Calculated properties

| Crystal | Symmetry | Case | Theory | Remark | Result | experiment |
|---|---|---|---|---|---|---|
| CoPtCu | I4mm, no. 107 | - | PBE | - | theoretical density 13.48 g/cm^3; ⟨dNN⟩ 2.567 Å; a 2.706 Å; lattice parameter c 10.68 Å; Cu-site bond length averaged over the 12 nearest neighbours 2.648 Å | - |
| Nb2C | P-3m1, no. 164 | constrained to the Sc2C lattice | PBE | - | density of states within about 0.2 eV of the Fermi energy 0.939 states/eV per atom; average vF 2.156 10⁵ m/s | - |
| ordered Ba0.5Ca0.5ZrO3 | Fm-3m, no. 225 | - | PBEsol | - | CBM effective mass 0.49 m_e | - |
| WSSe | P-3m1, no. 164 | - | HSE06@PBE | - | calculated band-gap energy 1.16 eV | WSSe (P3m1): optical gap 1.84 eV (film, 1 layer, photoluminescence band centre) |
| cubic CsO4Cl | F-43m, no. 216 | +1% [110] uniaxial strain, lateral dimensions fixed | r²SCAN | doubtful | reciprocal of the direction-averaged inverse hole effective mass 3.729 m_e | - |
| ordered Mg0.5Zn0.5O | R3m, no. 160 | - | LDA | - | calculated band-gap energy 1.46 eV | Mg0.5Zn0.5O (alloy, P63mc): band gap 4.5 eV (film) |
| Sb5AlAs6 | P-4m2, no. 115 | P = 6 GPa | MACE-MPA-0 (machine-learned potential) | - | volume per atom 27.8 Å³ per atom | - |
| Ta3VC2 | P63/mmc, no. 194 | - | AM05 | - | net magnetization 0.00 μB/atom | - |
| ordered In0.5Ga0.5P0.5As0.5 | Pmm2, no. 25 | ε_biax = -1% in the (100) plane | PET-MAD-S 1.6+D3(BJ) (machine-learned potential) | without LO-TO splitting | highest-frequency Γ mode without LO–TO splitting 330 1/cm | - |
| ordered SnHf0.5Ti0.5O3 | Amm2, no. 38 | ε_[001] = +1.2%, uniaxial | PBEsol | - | a 7.801 Å; lattice constant b 5.723 Å; lattice parameter c 5.998 Å; theoretical density 6.943 g/cm^3; ⟨dNN⟩ 1.969 Å; shortest bond length from O to its first coordination sphere 1.821 Å | - |
| InTi2S4I | P4/mmm | - | PBEsol | - | enthalpy of formation -0.78 eV/atom | - |
| Te-I | - | -2.25% [11-20] uniaxial strain, lateral dimensions fixed | PBEsol | - | calculated band-gap energy 0.00 eV | unstrained Te (P3121): band gap 0.34 eV (crystalline Te) |
| ZnMn2S4 | Fd-3m | - | PBE | - | net magnetization 1.13 μB/atom | - |
| CuInS2 | P63/mmc, no. 194 | - | r²SCAN+D4 | - | elastic constant C33 233.9 GPa; elastic constant C44 2.01 GPa; ν_VRH 0.406 | - |
| NaSi | C2/c, no. 15 | - | HSE06@PBE | - | calculated smallest valence-to-conduction band gap at the same k-point 1.802 eV | - |
| CoPd2Si6 | Immm | at 2.5 GPa | WC | - | density of states within about 0.2 eV of the Fermi energy 0.205 states/eV per atom | - |
| HfTi3CN | Amm2, no. 38 | ε_[100] = -1%, uniaxial | PBEsol | - | density of states within about 0.2 eV of the Fermi energy 0.561 states/eV per atom; elastic strain energy 1.621 meV atom⁻¹; uniaxial tensile stress (negative in compression) -3.660 GPa | - |
| ordered Ge0.5Si0.5O2 | Ima2, no. 46 | P = 3 GPa | PBE | - | volume per atom 16.1 Å³ per atom | - |
| ordered Hg0.5Cd0.5Se | P3m1, no. 156 | - | r²SCAN | without LO-TO splitting | highest-frequency Γ mode without LO–TO splitting 180 1/cm | - |
| ScGaBi2O6 | R3, no. 146 | ε_[11-20] = +0.8%, uniaxial | PBE | - | elastic strain energy 0.265 meV atom⁻¹; uniaxial tensile stress (negative in compression) 0.947 GPa | - |
| ordered CdS0.5Se0.5 | R-3m, no. 166 | - | TPSS | - | volume per atom 21.9 Å³ per atom | - |
| AuZnGaAs2 | P2/m, no. 10 | - | PET-MAD-S 1.6 (machine-learned potential) | doubtful: it relaxed to a cell whose proportions differ from the given one's by over 8% | lowest zone-center optical phonon frequency (negative if imaginary) -77.64 1/cm | - |
| LaYO3 | P3m1, no. 156 | ε_[0001] = +0.75%, uniaxial | PBEsol | - | CBM effective mass 0.97 m_e | - |
| Ta2Co3Ag | R-3m, no. 166 | - | optB88-vdW | - | density of states within about 0.2 eV of the Fermi energy 1.318 states/eV per atom | - |
| Sn3PtSe8 | P-3m1, no. 164 | ε_biax = +1% in the (0001) plane | rev-vdW-DF2 | - | volume per atom 24.8 Å³ per atom | - |
| ordered PtNiSi0.5Ge1.5 | Pm, no. 6 | - | RPBE | - | density of states within about 0.2 eV of the Fermi energy 0.320 states/eV per atom | - |
| NbWMo2Ge8 | Pmmm, no. 47 | - | PBE+rVV10L | - | calculated band-gap energy 0.00 eV | - |
| NiMo2 | P-3m1, no. 164 | - | PBEsol | - | volume per atom 13.9 Å³ per atom | - |
| MoSSe | P-3m1, no. 164 | - | LDA | - | calculated smallest valence-to-conduction band gap at the same k-point 1.612 eV | - |
| LaBiAl2O6 | P-3m1 | - | PBE | without LO-TO splitting | highest-frequency Γ mode without LO–TO splitting 840 1/cm | - |
| Ag5PS4Cl2 | Amm2, no. 38 | ε_biax = -0.8% in the (010) plane | PBE | - | maximum distance from Cl to its first-shell neighbors 2.661 Å; strain perpendicular to the (010) plane 0.723 % | - |
| K2BiCPO7 | P21/m, no. 11 | ε_[100] = +3%, uniaxial | optB88-vdW | doubtful | reciprocal of the direction-averaged inverse hole effective mass 1.462 m_e | - |